Computed values

3R graphite (carbon) by LDA (remark: without LO-TO splitting) -> highest zone-center phonon frequency 1599 cm⁻¹ [experiment: C (diamond, Fd-3m): highest zone-centre phonon 1332 cm⁻¹ (single crystal, Raman)]
palladium nickel silicide (PdNiSi2) (space group Pmc2_1), +1% [001] uniaxial strain by PBEsol -> volume 13.2 Å³ per atom
Mn4Ir7Ge6 (space group Im-3m) by PBE -> formation energy -0.21 eV per atom
titanium molybdenum nitride (TiMoN2) (space group P-3m1) by PBEsol (remark: without LO-TO splitting) -> highest zone-center phonon frequency 622 cm⁻¹
MgZn6O7 (space group R3m), +1% biaxial strain in the (0001) plane by PBEsol -> volume 12.0 Å³ per atom
tantalum niobium vanadium nitride (TaNbVN3) (space group P-6m2), P-6m2 ordering, 0% unlike pairs by PET-MAD-S 1.6 (machine-learned potential) -> formation energy -1.32 eV per atom
scandium yttrium aluminum nitride (ScYAl2N4) (space group Pm) by PBE -> mean electron effective mass 0.28 electron masses
cadmium zinc sulfide (Cd2ZnS3) (space group Imm2), at 6 GPa by PBE -> lowest optical phonon at the zone centre (negative if imaginary) 41.25 cm⁻¹, mean electronic relative permittivity 6.053, long-wavelength refractive index (mean over directions) 2.460
aluminum indium gallium nitride (AlIn2Ga3N6) (space group Cm), +1% [100] uniaxial strain by GLLB-SC -> mean electron effective mass 0.16 electron masses
tungsten molybdenum nitride (WMoN2) (space group Pmm2) by PBE -> formation energy -0.20 eV per atom
MnMgCl2Br2 (space group C2/m) by PBE -> net magnetic moment 0.83 μB per atom
bismuth yttrium oxide (BiYO3) (space group Pmm2) by PBE+D3(BJ) -> computed band gap 1.34 eV [experiment: BiYO3 (defective fluorite-type cubic, Fm-3m): smallest direct gap 3.6 eV (film, spectroscopic ellipsometry and optical transmission)]
vanadium gallium sulfide (V4GaS8) (space group F-43m) by PBEsol -> net magnetic moment 0.33 μB per atom [experiment: saturation moment per atom 0.062 μB]
SiC (carborundum) (space group P3m1) by PBE -> hole mass (harmonic mean over directions) 0.563 m_e [experiment: SiC (6H, P63mc): hole mass 1 m_e]
orthorhombic palladium monosilicide, under biaxial strain of +0.75% in the (001) plane by PET-OMAD-S (machine-learned potential) -> volume 14.6 Å³ per atom [experiment: unstrained PdSi (Pnma): volume 14.51 Å³/atom (diffraction)]
lead tin arsenide (PbSnAs2) (space group R3m) by PBEsol+D3(BJ) (remark: doubtful: it includes the strain energy of another functional's geometry) -> formation energy 0.19 eV per atom
BaZnAsF (space group P4/nmm) by PBE -> density 5.621 g/cm³, mean distance to the nearest neighbour 2.632 Å, lattice constant a 4.271 Å, lattice constant c 9.606 Å, mean distance from the As site to its 4 nearest neighbours 2.614 Å [experiment: a = 4.238, c = 9.528 Å (tetragonal ZrCuSiAs-type, 300 K, powder XRD)]
Sb2S3 (antimony(III) sulfide) (space group C2/m), under biaxial strain of +1.5% in the (001) plane by PBE+D3(BJ) -> volume 24.2 Å³ per atom [experiment: unstrained Sb2S3 (Pnma): volume 24.16 Å³/atom (diffraction)]
α-caesium chloride, under biaxial strain of +0.75% in the (001) plane by PBEsol (remark: without LO-TO splitting) -> highest zone-center phonon frequency 90 cm⁻¹ [experiment: CsCl (Pm-3m): highest zone-centre phonon 101 cm⁻¹ (film, far-infrared transmission)]
potassium silver lithium sulfide (KAg3Li4S4) (space group P-43m) by PBE (remark: without LO-TO splitting) -> highest zone-center phonon frequency 324 cm⁻¹
lanthanum bismuth iron oxide (LaBiFe2O6) (space group R32), antiferromagnetic order between adjacent (0001) planes by PBEsol -> net magnetic moment 0.00 μB per atom
intermetallic PdNi3In2 (space group P-6m2), (0001)-plane biaxial strain: -1.5%, cell clamped out of plane by PBEsol -> density of states within about 0.2 eV of the Fermi level 0.820 states/eV per atom, energy relative to the unstrained cell 8.155 meV/atom, mean in-plane stress, positive in tension -5.526 GPa
Ge3Sn (space group P-3m1), -0.8% biaxial strain in the (0001) plane by SevenNet-l3i5 (machine-learned potential) -> lowest optical phonon at the zone centre (negative if imaginary) 33.50 cm⁻¹
molybdenum rhenium selenide (MoReSe4) (space group P-6m2) by SCAN -> density of states within about 0.2 eV of the Fermi level 0.508 states/eV per atom